Simulation summary

r2SCAN meta-GGA gives Mn2CoNi (P4/mmm) a volume per atom of 12.0 Å³/atom.

GFN1-xTB (tight binding) gives beta-Ga2O3 (under biaxial strain of +1.5% in the (001) plane) a strain energy per atom of 3.877 meV/atom and a mean biaxial stress (tension positive) of 3.619 GPa.

HSE06 hybrid DFT predicts that a 2D slab of ordered W0.5Mo0.5S2 has a theoretical Eg (direct) of 2.372 eV.

GGA-PBEsol predicts that AsMn2SbO6 (R3m) ((0001) plane strained biaxially by +3%, remaining dimensions unchanged) has a net magnetization of 0.80 μB/atom.

PET-OMAD-S (machine-learned potential) gives SnPbS4 (I-4) (remark: without LO-TO splitting) a top zone-centre optical mode of 330 cm^-1.

HSE06@PBE predicts that ordered LiTa0.5Nb0.5O3 (R3) has a theoretical band gap Eg of 5.46 eV.

PET-OMat-S (machine-learned potential) predicts that CoAl (R-3m) (+1% biaxial strain in the (0001) plane) has a volume per atom of 13.1 Å³/atom.

r2SCAN meta-GGA predicts that Zr5CN4 (C2/m) has a formation energy of -1.84 eV atom⁻¹.

HSE06@PBE predicts that GaAl2Sb3 (Imm2) (uniaxially strained by +2% along [010], zero transverse strain) has a theoretical band gap Eg of 1.13 eV.

PBE+U predicts that LiV2O5 (Pmn21) has a volume per atom of 12.8 Å³/atom. Measurements on LiV2O5 (Cmcm) find a volume of 12.53 Å³/atom (diffraction).

SevenNet-0 (machine-learned potential) gives ScCdInO4 (R3m) a formation energy of -2.10 eV atom⁻¹.

rev-vdW-DF2 predicts that ordered W0.5Mo0.5S0.5Te1.5 (P3m1) (uniaxial strain ∥ [11-20]: -2%) has an average strain perpendicular to the loading direction of 0.370 %.

r2SCAN meta-GGA gives rutile VO2 (P42/mnm) a volume per atom of 9.8 Å³/atom. Measurements on it find a volume of 9.77 Å³/atom (diffraction).

GGA-PBE gives ordered In0.5Ga0.5P (P-4m2) a compression modulus of 67 GPa.

PBE+D3(BJ) gives CdSSe4 (Pmn21) an electron band mass of 0.89 m₀.

HSEsol gives TaNb2VO10 (Pm) (uniaxial strain ∥ [010]: -1%) a theoretical band gap Eg of 2.92 eV.

PBE+D3 gives ordered Cd0.5Zn0.5S (P-4m2) (under biaxial strain of +0.5% in the (110) plane) a strain energy per atom of 0.192 meV/atom and a mean biaxial stress (tension positive) of 0.330 GPa.

GGA-PBEsol gives ordered W0.75Mo0.25Ge0.25Si1.75 (I4mm) an electronic DOS in a window of about ±0.4 eV centered on the Fermi energy of 0.140 states/eV per atom.

r2SCAN meta-GGA predicts that PbCd2SeTe2 (Imm2) has a lattice parameter a of 4.576 Å, a b-axis lattice constant of 4.753 Å, a c-axis length of 20.29 Å, a ρ_calc of 5.766 g cm⁻³, a mean NN distance of 2.812 Å and a minimum first-shell coordination distance d_min of Se of 2.699 Å.

SevenNet-l3i5 (machine-learned potential) predicts that SrPbTi2O6 (I-42m) (remark: without LO-TO splitting) has a top zone-centre optical mode of 780 cm^-1.

AM05 gives MnGa6 (Cmcm) (at the lattice parameters of MnAl6) an electronic DOS in a window of about ±0.4 eV centered on the Fermi energy of 0.321 states/eV per atom.

PET-MAD-S 1.6 (machine-learned potential) predicts that Sn2HfTiO6 (Amm2) (-2.4% uniaxial strain along [001]) has a strain energy per atom of 2.750 meV/atom and a uniaxial stress (tension positive) of -2.718 GPa.

r2SCAN meta-GGA predicts that LaScO3 (Pnma) (on the lattice of LaLuO3) has a theoretical band gap Eg of 4.35 eV. Experiment gives unstrained LaScO3 (Pnma) a band gap of 6.0 eV (onset of optical conductivity).

GGA-PBEsol predicts that BaHfZn2 (P4/mmm) has a lowest zone-centre optic mode frequency (negative when imaginary) of 64.68 cm^-1.